DFT results

compound  space group  system  method  result  experimental value
Sr3BSbO3  P63/mmc  -  PBEsol  theoretical widest gap near the Fermi level 2.216 eV; theoretical gap between filled and empty levels 2.216 eV  -
tantala  Pmmn, orthorhombic  -  PBE0  theoretical widest gap near the Fermi level 4.436 eV; theoretical gap between filled and empty levels 4.436 eV  Ta2O5 (phase not stated): band gap 4.2 eV (300 K)
chalcopyrite CuGaSe2  I-42d  Ti substituting for Ga, 1 in 8  HSE06  theoretical widest gap near the Fermi level 1.500 eV; theoretical gap between filled and empty levels 1.500 eV; net spin moment of the cell 1 μB; largest spin moment on one atom 0.881 μB  undoped CuGaSe2 (chalcopyrite, I-42d): band gap 1.73 eV (low temperature)
alpha-Ga2O3  R-3c  V substituting for Ga, 1 in 16  GW (G0W0@r²SCAN)  theoretical widest gap near the Fermi level 2.570 eV; theoretical gap between filled and empty levels 2.514 eV  undoped Ga2O3 (α, corundum, R-3c): band gap 5.1 eV
Cd6SSe2Te3  C222  I substituting for Se, 1 in 4  HSE06  theoretical widest gap near the Fermi level 1.303 eV; theoretical gap between filled and empty levels 0.000 eV  -
Sn2BiSb3Te8  Cm  neutral Sb vacancy (site 2 of 3), 42-atom cell  optB86b-vdW  theoretical widest gap near the Fermi level 0.272 eV; theoretical gap between filled and empty levels 0.000 eV  -
N4 W1 Zn3  Pmn21, orthorhombic  -  N12-SX  theoretical widest gap near the Fermi level 3.987 eV; theoretical gap between filled and empty levels 3.987 eV  band gap 4.0 eV (powder, diffuse reflectance)
Ge5 Se5 Sn3 Te3  Pm, monoclinic  -  r²SCAN50  theoretical widest gap near the Fermi level 2.259 eV; theoretical gap between filled and empty levels 2.259 eV  -